Simulation summary

When C3H7PO2 in P-1 (P = 2 GPa) is calculated with DD-PBE0, the computed energy gap is 7.09 eV.
When Cd2SnS2Te in P-3m1 is calculated with PET-OMAD-S (machine-learned potential), the G_VRH is 24.53 GPa, the modulus of elasticity (Hill average) is 65.11 GPa, the elastic modulus C11 is 96.26 GPa, the elastic modulus C12 is 47.94 GPa, the elastic modulus C13 is 48.68 GPa and the elastic modulus C33 is 83.94 GPa.
We ran r2SCAN on Mg2Hg3S5 in I-4m2 and found that its formation enthalpy is -0.77 eV/atom.
We ran rigid-ion Morse (force field) on SiO2 in I4_1/amd (remark: doubtful: it relaxed to a cell whose proportions differ from the given one's by over 8%) and found that its volume per atom is 9.0 A^3/atom. Experiment gives SiO2 (P3221) a volume of 12.54 Å³/atom (diffraction).